Calculated properties

crystal  symmetry  case  functional  result  expt.
HfBr2  P63/mmc  temperature: 600, bands: hse06, carriers: holes, doping: 19  phonons at Γ and the response to a field (r²SCAN+rVV10)  relative permittivity ε_r (static, AMSET input) 9.4; effective polar optical phonon energy ħω_po 25 meV  -
double perovskite Ca2ScNbO6  -  -  DFT (r2SCAN)  ε_s 36.1  -
CoMoO3(SeO3)·H2O  P-1, triclinic  -  r²SCAN+U  atomic volume 11.3 Å³/atom  volume 11.26 Å³/atom (293 K, diffraction)
(10-3)-oriented NiPtO3 surface  P21/c, monoclinic  -  DFT (r2SCAN)  surface energy γ 1.54 J m⁻²  -
(20-1)-oriented Na2AgSb2 surface  C2/m, monoclinic  -  r²SCAN+rVV10  work function Φ 3.79 eV  -
Al2RhTa3O6F12  P-3  -  r²SCAN+rVV10  net magnetic moment μ 0.00 μB per atom  -
KNa3InGa3BiSb15  Pm, monoclinic  -  r²SCAN+rVV10  atomic volume 31.4 Å³/atom  -
HfTi3Ir4GeSb3  P-42m, tetragonal  -  DFT (r2SCAN)  heat of formation -0.88 eV/atom  -